DFT results

formula  symmetry  system  theory  mean atomic volume [Å^3/atom]  observed
HfTiTaN₃  P3̄m1  -1.5% biaxial strain in the (0001) plane  CHGNet 0.3.0 (machine-learned potential)  10.6  -
ordered Hf₀.₅Ti₀.₅N  P4/mmm  -  LAK  10.9  -
β-Si3N4  P63/m  -  DFT-PBEsol  10.5  volume = 10.39 Å³/atom (200 K, diffraction)
HfTiZr2O8  Immm  -  DFT-r2SCAN  12.2  -